[HSE06] Si4Se5S (C2/m, no. 12): computed band-gap energy = 0.0 eV
[HSE06] Al4CN2O (I-42m, no. 121): computed band-gap energy = 3.0 eV
[OFR2] Al2Ta (Fddd, no. 70): computed band-gap energy = 0.0 eV
[PBEsol] CoFeY2Ge4 (C2, no. 5), +2.25% biaxial strain in the (001) plane: computed band-gap energy = 0.0 eV
[r²SCAN+rVV10] C24H15F6O8PS8 (P-1, no. 2) (remark: doubtful: the gap is so narrow that the bands may be crossed or inverted): computed band-gap energy = 0.1 eV
[HSE06] YbRbSe2 (R-3m, no. 166), -0.5% biaxial strain in the (0001) plane (remark: doubtful: two programs disagree under PBEsol; 4f levels left out): computed band-gap energy = 2.8 eV
[TASK] NbInBa2O6 (Fm-3m, no. 225): computed band-gap energy = 4.6 eV
[HSE06] Pt3V (Pmmn, no. 59): computed band-gap energy = 0.0 eV
[evGW0@r²SCAN] LiN3 (R-3m): computed band-gap energy = 7.6 eV
[r²SCAN] Ga7N3As4 (R3m, no. 160), at 4 GPa: computed band-gap energy = 0.0 eV
[HSE12] Li2MgSiTe4 (I-4), on the lattice of Li2MgGeTe4: computed band-gap energy = 2.9 eV
[DSH] C7H4NiO2S7 (C2/c), at 1 GPa: computed band-gap energy = 1.0 eV
[r²SCAN] YbNi2Ge2 (I4/mmm), +3% uniaxial strain along [001] (remark: 4f levels left out): computed band-gap energy = 0.0 eV [measured: unstrained YbNi2Ge2 (I4/mmm): band gap = 0 eV (a metal, no gap)]
[vdW-DF3-opt1] TiBr2I2 (Cmmm), +5.4% shear strain between [001] and [100]: computed band-gap energy = 0.3 eV
[HSE06] PdZrCa2O6 (Fm-3m, no. 225), on the lattice of Ba2ZrPdO6: computed band-gap energy = 2.9 eV
[HSE12] CaO: computed band-gap energy = 5.8 eV [measured: band gap = 6.9 eV (direct, optical)]
[WC] CsAuC2 (P42/mmc): computed band-gap energy = 1.9 eV
[MS-B86bl] Al2MoTi3 (P-3m1, no. 164), -1.5% uniaxial strain along [0001]: computed band-gap energy = 0.0 eV
[r²SCAN] beta-cristobalite SiO2 (I-42d, no. 122): computed band-gap energy = 6.5 eV [measured: SiO2 (phase not stated): band gap = 9.0 eV (300 K)]
[HSE06] La2NiP (Pnma): computed band-gap energy = 0.0 eV
[HSE06] InPO4 (P6222): computed band-gap energy = 5.0 eV [measured: InPO4 (orthorhombic, Cmcm): band gap = 4.5 eV]
[r²SCAN] Y6As2P3Te (C2/m, no. 12): computed band-gap energy = 0.0 eV
[M06-SX] PtPdGeSi (P4mm): computed band-gap energy = 0.0 eV
[HSE06] ZnTl3AsSe4 (P1), +0.5% biaxial strain in the (001) plane: computed band-gap energy = 0.8 eV
[rev-vdW-DF2] SnMo2ZrS8 (P2/m, no. 10), at 4 GPa: computed band-gap energy = 0.0 eV
[HSE06] Sn2Sc6O (P-3m1, no. 164): computed band-gap energy = 0.0 eV
[r²SCAN] Mo9Nb2Ti (Immm, no. 71): computed band-gap energy = 0.0 eV
[HSE06] MnNa2F6 (P-31m, no. 162), spins alternating (10-10) planes: computed band-gap energy = 5.4 eV
[HSE06+D3] C14H12O8S4 (P-1, no. 2), +2% biaxial strain in the (001) plane, other dimensions held: computed band-gap energy = 1.8 eV
[rMS-RPBEl] SrBa3Ge2O6 (P-3m1, no. 164), +2% biaxial strain in the (10-10) plane, other dimensions held: computed band-gap energy = 2.5 eV
[PBEsol] GaCuMg2Se4 (I-4, no. 82): computed band-gap energy = 1.0 eV
[TASK] 3R-CuLaO2, +3% biaxial strain in the (11-20) plane, other dimensions held: computed band-gap energy = 3.4 eV